Simulation summary

PBE+D3(BJ) predicts that LiGaBr4 (Cmmm, No. 65) (on the lattice of LiAlBr4) has a frequency of the lowest Γ-point optical mode (negative values denote imaginary frequencies) of -71.84 cm-1. PBE+D3 predicts that t-tellurium (ε_[11$\bar{2}$0] = -1%, uniaxial) has a frequency of the lowest Γ-point optical mode (negative values denote imaginary frequencies) of 77.84 cm-1. PBEsol predicts that Mg3Cd (Pm-3m) (+0.8% uniaxial strain along [001]) has a frequency of the lowest Γ-point optical mode (negative values denote imaginary frequencies) of 117.0 cm-1. PET-OMat-S (machine-learned potential) gives Hf$_5$NbN$_6$ (P2/m) a frequency of the lowest Γ-point optical mode (negative values denote imaginary frequencies) of 91.79 cm-1. PBE gives PbSi$_3$C$_4$ (P3m1) (ε = +1.5% along [11$\bar{2}$0], all other strain components zero) a frequency of the lowest Γ-point optical mode (negative values denote imaginary frequencies) of 90.84 cm-1. PBEsol gives AlGaP2 (P-4m2) (-2.25% uniaxial strain along [110], other dimensions held) a frequency of the lowest Γ-point optical mode (negative values denote imaginary frequencies) of 111.5 cm-1. GFN1-xTB (tight binding) gives Ti8CN7 (Cmmm) a frequency of the lowest Γ-point optical mode (negative values denote imaginary frequencies) of 117.0 cm-1. GFN1-xTB (tight binding) gives In$_4$P$_3$As (I$\bar{4}$2m) a frequency of the lowest Γ-point optical mode (negative values denote imaginary frequencies) of 44.12 cm-1. r²SCAN+rVV10 gives α-GeTe (R3m) a frequency of the lowest Γ-point optical mode (negative values denote imaginary frequencies) of 97.22 cm-1. SevenNet-l3i5 (machine-learned potential) gives SrLa$_2$TiO$_6$ (R32) a frequency of the lowest Γ-point optical mode (negative values denote imaginary frequencies) of -238.8 cm-1. PET-OMAD-S (machine-learned potential) gives 2H delafossite copper aluminum oxide a frequency of the lowest Γ-point optical mode (negative values denote imaginary frequencies) of 68.76 cm-1. rigid-ion Morse (force field) predicts that Sc$_2$ZnGeO$_6$ (P$\bar{6}$m2) has a frequency of the lowest Γ-point optical mode (negative values denote imaginary frequencies) of 82.62 cm-1. PBE gives norsethite BaMgC$_2$O$_6$ (R$\bar{3}$m) (under biaxial strain of +2.25% in the (10$\bar{1}$0) plane) a frequency of the lowest Γ-point optical mode (negative values denote imaginary frequencies) of -95.63 cm-1, an ε$_∞$ (isotropic average) of 2.743 and a static refractive index n(0) averaged over directions of 1.656. In experiments on unstrained BaMgC2O6 (R-3m), the refractive index is 1.694 (at 589 nm, in the basal plane, 298 K, immersion). SevenNet-l3i5 (machine-learned potential) predicts that HfRe$_2$ (P6$_3$/mmc) (under biaxial strain of -0.75% in the (0001) plane) has a frequency of the lowest Γ-point optical mode (negative values denote imaginary frequencies) of 57.57 cm-1. PBE predicts that rock salt sodium fluoride (Fm$\bar{3}$m) (ε_[110] = -2%, uniaxial) has a frequency of the lowest Γ-point optical mode (negative values denote imaginary frequencies) of 217.6 cm-1. PBEsol predicts that Hg$_5$S$_3$Se$_2$ (I$\bar{4}$m2) has a frequency of the lowest Γ-point optical mode (negative values denote imaginary frequencies) of 17.01 cm-1. PET-OMAD-S (machine-learned potential) gives silver(II) oxide (AgO) (P4$_2$/mmc) (under biaxial strain of -0.8% in the (001) plane) a frequency of the lowest Γ-point optical mode (negative values denote imaginary frequencies) of 112.5 cm-1. PBE predicts that RhCoAl$_2$ (P4/mmm) has a frequency of the lowest Γ-point optical mode (negative values denote imaginary frequencies) of 164.7 cm-1. PBEsol gives TiSiC2 (R3m) (-1.6% uniaxial strain along [0001]) a frequency of the lowest Γ-point optical mode (negative values denote imaginary frequencies) of 167.2 cm-1. LDA predicts that 3R-MoS2 (R3m) has a frequency of the lowest Γ-point optical mode (negative values denote imaginary frequencies) of 292.7 cm-1. SevenNet-0 (machine-learned potential) gives VNbSi$_4$ (C2/m) a frequency of the lowest Γ-point optical mode (negative values denote imaginary frequencies) of 133.8 cm-1. PET-MAD-S 1.6 (machine-learned potential) gives Au$_2$SnSe$_3$ (Imm2) a frequency of the lowest Γ-point optical mode (negative values denote imaginary frequencies) of 25.06 cm-1. CHGNet 0.3.0 (machine-learned potential) gives Ga$_2$AlP$_3$ (P3m1) (ε$_{biax}$ = +2% in the (0001) plane, all other strains zero) a frequency of the lowest Γ-point optical mode (negative values denote imaginary frequencies) of 55.76 cm-1. optB88-vdW gives SrCd$_2$As$_2$ (P$\bar{3}$m1) (remark: doubtful: the differences between the cells may be largely numerical noise or rounding) a frequency of the lowest Γ-point optical mode (negative values denote imaginary frequencies) of 63.08 cm-1. PBE gives AgAlSSe (R3m) (under biaxial strain of +1.5% in the (0001) plane) a frequency of the lowest Γ-point optical mode (negative values denote imaginary frequencies) of 48.40 cm-1. PBE gives Zn$_2$SSe (P$\bar{4}$m2) a frequency of the lowest Γ-point optical mode (negative values denote imaginary frequencies) of 79.28 cm-1, an ε$_∞$ (isotropic average) of 6.604 and a static refractive index n(0) averaged over directions of 2.570. PET-OMat-S (machine-learned potential) gives Ba$_2$CuWSe$_6$ (I4/m) a frequency of the lowest Γ-point optical mode (negative values denote imaginary frequencies) of -55.19 cm-1. GFN1-xTB (tight binding) gives WMo$_3$S$_8$ (Imm2) (remark: doubtful: it relaxed to a cell whose proportions differ from the given one's by over 8%) a frequency of the lowest Γ-point optical mode (negative values denote imaginary frequencies) of 21.68 cm-1. GFN1-xTB (tight binding) gives InAlPAs (R3m) (-2% biaxial strain in the (0001) plane) a frequency of the lowest Γ-point optical mode (negative values denote imaginary frequencies) of -26.15 cm-1. PBEsol gives FeIr3 (Pm-3m) (remark: not the ground state) a frequency of the lowest Γ-point optical mode (negative values denote imaginary frequencies) of 96.57 cm-1. LDA gives Na$_2$MgCd (P6$_3$/mmc) a frequency of the lowest Γ-point optical mode (negative values denote imaginary frequencies) of 41.76 cm-1. SevenNet-0 (machine-learned potential) gives Ag5CuSn2 (Pm) a frequency of the lowest Γ-point optical mode (negative values denote imaginary frequencies) of 51.51 cm-1.